Computed values

At the DFT-r2SCAN level, monoclinic Ag2Mo2O7 [P21/c] shows a r2SCAN band gap without spin-orbit coupling of 2.14 eV. Measurements on Ag2Mo2O7 (P-1) find a band gap of 2.63 eV (diffuse reflectance).
According to DFT-r2SCAN, In5TlS8 [Cm] has a r2SCAN band gap without spin-orbit coupling of 2.12 eV.
According to DFT-r2SCAN, Ni3Hf3Sb4 [I-43d] has a r2SCAN band gap without spin-orbit coupling of 0.66 eV.
According to DFT-r2SCAN, C28H26N4O10S2 [P-1] has a r2SCAN band gap without spin-orbit coupling of 2.04 eV.
According to DFT-r2SCAN, C16H17NO4 [P21] has a r2SCAN band gap without spin-orbit coupling of 3.66 eV.
According to DFT-r2SCAN, Be2SrBaCl8 [R-3] has a r2SCAN band gap without spin-orbit coupling of 6.15 eV.
According to DFT-r2SCAN, CeSrRb2Br8 [P2/m] has a r2SCAN band gap without spin-orbit coupling of 0.77 eV.
According to DFT-r2SCAN, β-K2SO4-type ZnRb2Br4 has a r2SCAN band gap without spin-orbit coupling of 4.38 eV.
At the DFT-r2SCAN level, UCs4S5 [I4] shows a r2SCAN band gap without spin-orbit coupling of 1.19 eV.
At the DFT-r2SCAN level, KLuCr2O8 [P-3m1] shows a r2SCAN band gap without spin-orbit coupling of 2.89 eV.
According to DFT-r2SCAN, Mg2Cs2S3 [C2/m] has a r2SCAN band gap without spin-orbit coupling of 3.03 eV.
At the DFT-r2SCAN level, NiSrN3 [C2/m] shows a r2SCAN band gap without spin-orbit coupling of 0.52 eV.
At the DFT-r2SCAN level, C13H8AgF3N2O3S2 [P-1] shows a r2SCAN band gap without spin-orbit coupling of 2.51 eV.
According to DFT-r2SCAN, LiZrSbS4 [Imma] has a r2SCAN band gap without spin-orbit coupling of 0.60 eV.
At the DFT-r2SCAN level, ZnSb2 [P43212] shows a r2SCAN band gap without spin-orbit coupling of 1.02 eV.
At the DFT-r2SCAN level, SrCaI4 [P2/m] shows a r2SCAN band gap without spin-orbit coupling of 3.95 eV.
According to DFT-r2SCAN, ZnCaRb2F6 [Fm-3m] has a r2SCAN band gap without spin-orbit coupling of 6.37 eV.
According to DFT-r2SCAN, SrAl2S4 [I422] has a r2SCAN band gap without spin-orbit coupling of 4.34 eV.
According to DFT-r2SCAN, Ba4As2ICl [P2/m] has a r2SCAN band gap without spin-orbit coupling of 1.29 eV.
According to DFT-r2SCAN, C20H12ClO2PS [P-1] has a r2SCAN band gap without spin-orbit coupling of 2.78 eV.
At the DFT-r2SCAN level, C9H11FN6O2 [P-1] shows a r2SCAN band gap without spin-orbit coupling of 3.41 eV.
At the DFT-r2SCAN level, Sr2ZnMoO6 [I4/m] shows a r2SCAN band gap without spin-orbit coupling of 2.51 eV. Measurements on Sr2ZnMoO6 (I4/m) find a band gap of 2.7 eV (powder, diffuse reflectance).
According to DFT-r2SCAN, C9H14N2O2 [P21] has a r2SCAN band gap without spin-orbit coupling of 4.84 eV.